Computed values

At the PBE0 level, SiO2 (I-4m2) shows a calculated smallest direct band-gap energy E$_{g}$,dir of 8.24 eV and a crystal density of 1.59 g/cm³. In experiments on SiO2 (P42/mnm), the optical gap is 8.75 eV (single crystal, 290 K, optical absorption threshold). In experiments on SiO2 (amorphous, fused quartz glass), the density is 2.2 g/cm³ (293 K).
At the r²SCAN level, Fe$_{3}$N$_{2}$S (Cc, No. 9) shows a calculated smallest direct band-gap energy E$_{g}$,dir of 0.30 eV.